[r²SCAN] thallium copper fluoride Tl7CuF9 (C2/m, monoclinic): volume = 20 Å³ per atom
[r²SCAN] magnesium nickel boride Mg3Ni7B2 (R-3m, rhombohedral): volume = 12 Å³ per atom
[r2SCAN+rVV10] thallium yttrium cadmium telluride TlYCdTe3 (R3m, rhombohedral): volume = 34 Å³ per atom
[r2SCAN+rVV10] yttrium cobalt iodide YCoI (P-3m1, trigonal): volume = 26 Å³ per atom
[PBE+D3] H2Cl2O5 (P1, triclinic): volume = 15 Å³ per atom
[PBE] NiBe5 intermetallic (F-43m, cubic): volume = 8 Å³ per atom
[r²SCAN] Zr4GeSb7 (Pm, monoclinic): volume = 24 Å³ per atom
[r²SCAN] calcium copper sulfide Ca2Cu7S8 (R-3m, rhombohedral), no spin: volume = 17 Å³ per atom
[r²SCAN] barium copper manganese oxide Ba4Cu3MnO12 (Im-3m, cubic): volume = 12 Å³ per atom
[r2SCAN+rVV10] TlBr (R-3): volume = 35 Å³ per atom [experiment: TlBr (Pm-3m): volume = 31.52 Å³/atom (diffraction)]
[r²SCAN] LuPaIr2 intermetallic (Pmmn, orthorhombic): volume = 21 Å³ per atom
[r²SCAN] WOsIr intermetallic (Pnma, orthorhombic): volume = 15 Å³ per atom